DFT results

Compound; Space group; System; Functional; Remark; Result; observed
Mn3Mo3B8; Pmm2; -; r²SCAN; -; net spin moment 0.0 Bohr magnetons per atom; -
FeNbB; P-62m; -; r²SCAN+rVV10; -; "crystal density 7.99 g/cc; energy relative to competing phases 55 meV/atom; cohesive energy 6.50 eV atom⁻¹; DOS at the Fermi level 0.41 per eV per atom"; -
Pd5InAs; P4/mmm; -; r²SCAN+rVV10; -; net spin moment 0.0 Bohr magnetons per atom; -
LiRb2SbCl6; Fm-3m; gap: G0W0, wavelength: 589, thickness: 500; an independent-particle absorption spectrum (r²SCAN, shifted to G0W0's gap); -; "calculated energy of the absorption threshold above the fundamental gap 0.39 eV; refractive index n (λ = 589 nm) 1.81; 589 nm birefringence 0.000"; -
Zn3Co; I4/mmm; -; derived from the RPA on formation and cohesion (on r²SCAN's orbitals); -; energy of formation of the compound per atom of zinc at the RPA level 0.01 eV; -
layered lithium niobite; -; -; DD-RSH-CAM with spin-orbit coupling; -; calculated electronic band gap 2.5 eV; -
CeCrGe3; P63/mmc; -; r²SCAN+DMFT at 600 K with a fixed double counting and no 4f levels on trivalent Ce; -; "minimum of the magnetic-ion character at the VBM and at the CBM (DMFT, 0 if gapless or if the gap is set by a wide band) 0.00 %; site-averaged persistent magnetic moment μ_Cr in DMFT 1.88 μ_B"; -
NiTh2P2; P63/mmc; -; r²SCAN; -; "crystal density 9.30 g/cc; energy relative to competing phases -12 meV/atom; cohesive energy 6.15 eV atom⁻¹; DOS at the Fermi level 0.26 per eV per atom"; -
CaSbO2I; Cmcm; -; diffusion Monte Carlo on cohesion (with LDA's fixed nodes, against r²SCAN+rVV10); -; DMC correction to the cohesive energy -0.20 eV atom⁻¹; -
NiRh2Se4; C2/m; -; r²SCAN; -; V/N 18 A^3/atom; volume = 17.75 Å³/atom (diffraction)
(011) Co2FeB surface; Pnma; -; r²SCAN; -; work function Φ 4.5 eV; -
ZrSc2Te4; C2/m; -; rev-vdW-DF2; -; net spin moment 0.0 Bohr magnetons per atom; -
Mg2Al4Si5O18; Cccm; (130) surface; r²SCAN; perhaps lowered by a distortion; surface energy γ 1.4 J m⁻²; -
(001) Al2La3Ge2 surface; Immm; -; r²SCAN; -; surface energy γ 0.6 J m⁻²; -
LiRbTe; P4/nmm; -; r²SCAN+rVV10; -; ΔE_f -1.3 eV atom⁻¹; -
Cs2RbAu3As2; R-3m; -; r²SCAN+rVV10; -; ΔE_f -0.6 eV atom⁻¹; -
TiCr3Mg2S8; R-3m; -; r²SCAN; -; net spin moment 0.7 Bohr magnetons per atom; -
MnCeBa2O5; Imma; -; r²SCAN+U; -; net spin moment 0.0 Bohr magnetons per atom; -
Ga3Mn5; P4/mmm; -; r²SCAN; -; calculated electronic band gap 0.0 eV; -
HgRbSb; P63/mmc; -; MS2; -; "crystal density 6.13 g/cc; DOS at the Fermi level 0.04 per eV per atom"; -
D019 trititanium aluminide; -; -; anisotropic Eliashberg theory in r²SCAN; -; Tc within anisotropic Migdal-Eliashberg theory at the r2SCAN level 0.0 K; -
potassium bismuth tungstate (KBiW2O8); C2/c; -; r²SCAN; -; "crystal density 7.46 g/cc; energy relative to competing phases -13 meV/atom; cohesive energy 5.66 eV atom⁻¹"; density = 7.51 g/cm³ (single crystal, calculated from the unit cell, X-ray density)
AlScTe3; Ama2; -; HSE06; -; calculated electronic band gap 1.4 eV; -
In2BeTe4; I-4; -; the RPA on the bulk modulus (on r²SCAN's orbitals); -; B_RPA 34.9 GPa; -
(111) Ir6Mg2B surface; Fm-3m; -; r²SCAN; -; work function Φ 4.9 eV; -
Y3ZnIn2; P4/mmm; -; GGA-PBEsol; -; K_0 66 GPa; -
Li6Ti2O7; C2/c; (100) surface; r²SCAN; -; surface energy γ 0.9 J m⁻²; -
(001) Co7Hf2 surface; Fmmm; -; r²SCAN; -; work function Φ 4.5 eV; -
hexagonal barium aluminate; P63; -; r²SCAN; -; V/N 15 A^3/atom; volume = 14.95 Å³/atom (diffraction)
Sb2C4O5F12; C2/c; (021) surface; r²SCAN+D4; -; surface energy γ 0.1 J m⁻²; -
(110) Zn3HgTe4 surface; Pmn21; -; r²SCAN; -; surface energy γ 0.2 J m⁻²; -
Al2CoY; Cmcm; -; PBEsol+DMFT at 600 K with a fixed double counting; -; minimum of the magnetic-ion character at the VBM and at the CBM (DMFT, 0 if gapless or if the gap is set by a wide band) 0.00 %; -